Task: estimate the DFT-r2SCAN result for a (0001)-oriented PbRh4O8 surface (R-3m).
Answer: surface energy γ 0.29 J/m²

Q: What does DFT-r2SCAN give for Mo4Ga2C3 (P-6m2)?
A: The magnetic moment per atom is 0.00 μB per atom.

Task: estimate the DFT-HSE06 result for ordered CdSiSb0.5As1.5 (C2).
Answer: calculated E_g^dir 1.12 eV and calculated band gap with SOC 1.05 eV

Task: estimate the DFT-r2SCAN result for Mg16Hf15CoB64 (P6/mmm).
Answer: atomic volume 9.8 Å³/atom

Q: What does an estimate of Ce³⁺'s light (PBEsol ΔSCF and a learned potential's force constants) give for CsYSiS4 (P212121)?
A: The estimated Ce³⁺ Stokes shift is 0.29 eV and the estimated bandwidth of each component of the Ce³⁺ emission doublet at 300 K is 213 meV.

Task: estimate the r2SCAN+rVV10 result for Sc5Se6S2 (P2_1).
Answer: atomic volume 23.6 Å³/atom

Q: What does r2SCAN+U+rVV10 give for CuP2O6 (C2/c)?
A: The bulk modulus is 66 GPa.

Task: estimate the r2SCAN+rVV10 result for a (10-1)-oriented RbSiF5 surface (C2).
Answer: surface energy γ 0.14 J/m²